Simulation summary

At the vdW-DF-cx level, cadmium replacing gold (site 3 of 4) in trigonal Au₄In₃Sb₃ in P3m1 (25% Cd doping) shows a density of electronic states g(E) within roughly 0.4 eV on either side of the Fermi level of 0.421 states/eV per atom.
According to rev-vdW-DF2, a neutral iridium antisite on the nickel site (next to 8 Al) in tetragonal IrPt₂Ni₃Al₆ in P4mm (vs. pure elements, 48 atoms/cell) (remark: doubtful: it includes the strain energy of another functional's geometry) has an E_f of -0.48 eV.
At the rVV10 level, lanthanum replacing hafnium in 1T-HfSe₂ in P-3m1 (substitution level 1/9) shows a calculated max. energy gap near E_F of 0.562 eV and a calculated energy separation between the highest filled and lowest empty states of 0.000 eV. When undoped HfSe2 (CdI2 type, P-3m1) is measured, the band gap is 1.13 eV (indirect, optical absorption).
According to LDA, a (100) slab of tetragonal MgLaPdSi₂ in I-4m2 (6.3 Å thick film) has a workfunction of 4.06 eV.
At the r²SCAN+rVV10+SOC level, the neutral selenium vacancy (next to 2 Hf and 1 Te) in monoclinic HfTeSe₄ in C2/m (vs. pure elements, 36 atoms/cell) (remark: doubtful: it includes the strain energy of another functional's geometry) shows an E_f of 1.79 eV.
According to HSE, rhombohedral Zn₃V₂O₈ in R-3m has an E_f of -2.00 eV atom⁻¹.
According to r²SCAN, TaRh in P4/mmm has a unit cell dimension a of 2.854 Å, a unit-cell parameter c of 3.832 Å, a crystallographic density D_x of 15.10 g/cm3, an average nearest-neighbor distance ⟨d_NN⟩ of 2.783 Å and a minimum atomic pair distance r_min of 2.783 Å.
According to HSE, the (001) surface of Mo4AlS8 in I-4m2 (4.8 Å film) has a calculated E_gap of 0.89 eV.
At the r²SCAN level, the neutral phosphorus vacancy (site 1 of 2) in triclinic In₇P₂Sb₅ in P1 (28-atom host supercell) shows a calculated energy separation between the highest filled and lowest empty states of 0.000 eV.
According to GGA-PBEsol, half-Heusler ErAuSn in F-43m has a V/N of 24.6 A^3/atom. When it is measured, the volume is 24.02 Å³/atom (diffraction).
At the HSE level, a (10-10) slab of rhombohedral CsCaI₃ in R-3c (5.0 Å thick film) shows a CBM depth below vacuum of 2.10 eV.
At the r²SCAN level, Sb substituting for S (site 3 of 3) in Ag2SiS3 in P21/c (1 in 12) shows a substitutional energy of 2.03 eV.
At the GGA-PBEsol level, a (001) slab of monoclinic Au₃InGaSb in P2₁/m (8.1 Å thick film) shows a density of electronic states g(E) within roughly 0.2 eV on either side of the Fermi level of 0.349 states/eV per atom.
According to WC, a (11-20) slab of trigonal LaPbSbO₆ in P312 (8.2 Å thick film) (remark: doubtful: it includes the strain energy of another functional's geometry) has a γ_surf of 1.08 J/m^2.
According to GGA-PBEsol, a (010) slab of orthorhombic NbPd₂ in Immm (11.7 Å thick film) has a density of electronic states g(E) within roughly 0.2 eV on either side of the Fermi level of 0.878 states/eV per atom.
At the r²SCAN+D3(BJ) level, a neutral gallium antisite on the selenium site (site 5 of 8) in trigonal ordered In₀.₁₂₅Ga₀.₃₇₅Al₀.₅Se in P3m1 (vs. pure elements, 48 atoms/cell) shows an E_f of 3.23 eV.
At the HSE level, cubic ScPtNiSn in F-43m shows a density of electronic states g(E) within roughly 0.4 eV on either side of the Fermi level of 0.391 states/eV per atom.
According to r²SCAN, the (010) surface of CoTiRhSe4 in Cm (5.2 Å film) has a CBM depth below vacuum of 4.93 eV.
At the GGA-PBEsol level, silver replacing vanadium in L12 VIr₃ (substitution level 1/8) shows a substitutional energy of 3.30 eV.
At the rMS-RPBEl level, the (010) surface of Hf2NbVN4 in Cm (7.8 Å film) shows a density of electronic states g(E) within roughly 0.2 eV on either side of the Fermi level of 0.392 states/eV per atom.
According to GGA-PBEsol, TiMnFe4 in F-43m has a density of electronic states g(E) within roughly 0.4 eV on either side of the Fermi level of 0.975 states/eV per atom, a spin polarisation near the Fermi level of 12.55 % and a maximum local spin moment of 3.235 Bohr magnetons.
At the r²SCAN+SOC level, yttrium replacing lanthanum in trigonal La₂PbI₂ in P-3m1 (substitution level 1/14) (remark: doubtful: it includes the strain energy of another functional's geometry) shows a substitutional energy of 0.37 eV.
At the HSE level, trigonal RbHgBiBr₆ in P312 shows a calculated E_gap of 3.43 eV.
According to PET-OMAD-S (machine-learned potential), a neutral gallium antisite on the molybdenum site in tetragonal MoGa₃ in P4₂/mnm (Ga-rich environment, 32 atoms per supercell) has an E_f of 0.29 eV.
At the r²SCAN level, cubic MgY₃C in Pm-3m shows a unit cell dimension a of 4.994 Å.
At the r²SCAN level, iron replacing copper in tetragonal TiWNiCu in P4mm (substitution level 1/8) shows a density of electronic states g(E) within roughly 0.4 eV on either side of the Fermi level of 0.766 states/eV per atom, a spin polarisation near the Fermi level of 9.73 % and a maximum local spin moment of 1.929 Bohr magnetons.
At the r²SCAN+rVV10 level, the neutral tellurium vacancy (site 3 of 4) in triclinic W₂TiMoTe₈ in P1 (vs. pure elements, 24 atoms/cell) shows an E_f of 3.29 eV.
At the GGA-PBEsol level, rhombohedral Sr₂CuGa in R3m (remark: without LO-TO splitting) shows a maximum zone-center phonon frequency (no LO-TO splitting) of 183 cm⁻¹.
At the r²SCAN+D3(BJ) level, antimony replacing sulfur (site 2 of 3) in trigonal HfSnS₃Te in P3m1 (substitution level 1/12) shows a unit cell dimension a of 3.750 Å, a unit-cell parameter c of 12.71 Å, an average of the 3 shortest interatomic distances from the doping site of 2.819 Å and a ΔV/V (per-atom volumes) of 2.979 %.
According to SevenNet-l3i5 (machine-learned potential), a (110) slab of tetragonal Zr₄Zn₃Al in P4/mmm (10.8 Å thick film) has a γ_surf of 1.23 J/m^2.
At the r²SCAN level, Pb substituting for Mg in MgTi2Sn in P4/mmm (12.5% Pb) shows a unit cell dimension a of 4.186 Å, a unit-cell parameter c of 4.293 Å, an average of the 12 shortest interatomic distances from the doping site of 3.013 Å and a ΔV/V (per-atom volumes) of 0.924 %.
At the MACE-MPA-0 (machine-learned potential) level, orthorhombic BaScCuTe₃ in Cmcm shows a V/N of 29.8 A^3/atom.